Computed values

1. TaWMo2 [P4/mmm]: r2SCAN meta-GGA ΔE_f -0.14 eV/atom
2. Zr3S2Se4, two-dimensional structure: HSE06 hybrid DFT ionization energy 6.40 eV
3. Ru5Pt2 [Immm], (010) surface, 3.8 Å film: HSE06 hybrid DFT density of states within about 0.2 eV of the Fermi energy 0.942 states/eV per atom
4. TiNiCu4Al2 [Pmmm], Ge_{Al} defect (next to 2 Al, 8 Cu and 2 Ti), 25% Ge doping, +1% biaxial strain in the (010) plane ({100} in the parent tetragonal cell): GGA-PBEsol lattice parameter a 3.491 Å, b lattice parameter 5.305 Å, cell length c 5.533 Å, doped-site bond distance d_avg, averaged over the 12 nearest neighbours 2.671 Å, volumetric strain based on volume per atom 0.850 %
5. BaSi2 [P4332], Be substituting for Si, 6.25% Be: r2SCAN meta-GGA (remark: doubtful: the moment doesn't fit the electron count, so bands are partly filled on this k-mesh) total magnetization of the cell 0.889 μB, highest spin moment of any atom 0.161 μB
6. Ba2Ca2PBiO [I4mm], neutral V_{P} defect, supercell size: 35 atoms: r2SCAN+D3(BJ)-ATM (remark: doubtful) total magnetization of the cell 0.500 μB, highest spin moment of any atom 0.022 μB
7. Ti3AuAl2 [P4/mmm]: MACE-MPA-0 (machine-learned potential) ΔE_f -0.40 eV/atom
8. Pd3Ag2Sn [Cmmm], (010) surface, 18.4 Å film: r2SCAN meta-GGA electron work function 4.39 eV
9. ZnIn5Ga4 [C2/m]: GGA-PBEsol (remark: without LO-TO splitting) highest-frequency Γ mode without LO–TO splitting 177 cm^-1
10. V2WSi2 (1 0 0) [P4/mbm], 12.9 Å thick film: r2SCAN+SOC density of states within about 0.2 eV of the Fermi energy 0.646 states/eV per atom
11. GaAl5P6 [P-4m2], neutral Ga-on-Al antisite (site 3 of 3), 48-atom cell, from the pure elements: AM05 (remark: doubtful: it includes the strain energy of another functional's geometry) defect formation energy 0.28 eV
12. MoIr2Co [Cmcm], Ni substituting for Co, 1 in 8: HSE06 hybrid DFT substitution energy E_sub -0.51 eV
13. bismuth(III) fluoride (BiF3) [Cmcm]: HISS+SOC theoretical direct band gap 6.133 eV
14. Cu3AsS4 [P-43m], Zn_{As} defect, 1/8 substitution: MACE-MPA-0 (machine-learned potential) substitution energy E_sub -1.16 eV
15. KAgZrF6 [P312], neutral He interstitial, 27-atom cell, from the pure elements: r2SCAN meta-GGA defect formation energy 0.05 eV
16. orthorhombic lanthanum indium oxide, H_{O} defect (3-fold site), 1/24 substitution: HSE06 hybrid DFT theoretical largest gap near E_F 4.380 eV, theoretical energy of the lowest unoccupied state relative to the highest occupied state 0.000 eV
17. Ag2RhBr6 [P-31m], sheet, 1 layer: mBEEF electron work function 6.75 eV
18. HfTiNi2SiGe [Cm]: r2SCAN meta-GGA volume 15.3 Å³ per atom
19. Y2CuGeBi [P6_3/mmc], neutral V_{Y} defect, vs. pure elements, 30 atoms/cell: MACE-MPA-0 (machine-learned potential) defect formation energy 3.22 eV
20. Sc4BiTe3 [Cmmm]: r2SCAN meta-GGA volume 25.9 Å³ per atom
21. Fe3Pt2Ni3 [P4mm]: BEEF-vdW density of states within about 0.4 eV of the Fermi energy 0.954 states/eV per atom, spin polarization near the Fermi level -51.94 %, highest spin moment of any atom 2.932 μB
22. CaAg2Ga2 (1 0 0) [P4/nmm], 8.6 Å thick film: HSE06 hybrid DFT (remark: doubtful: it includes the strain energy of another functional's geometry) E_surf 0.85 J/m2
23. BaMgTe2O7 [Ama2], As substituting for O (site 1 of 5), 1 in 28: MACE-MPA-0 (machine-learned potential) substitution energy E_sub 4.50 eV
24. triclinic CaGe2O5: GGA-PBEsol lattice parameter a 5.419 Å, b lattice parameter 5.553 Å, cell length c 6.889 Å, crystal density 4.836 g cm⁻³, average nearest-neighbor distance 1.844 Å, mean Ca–neighbor distance (8 nearest neighbors) 2.473 Å [lab value: c = 6.862 Å (powder X-ray diffraction, on the paper's own axes); CaGe2O5 (phase not stated): density 4.86 g/cm³]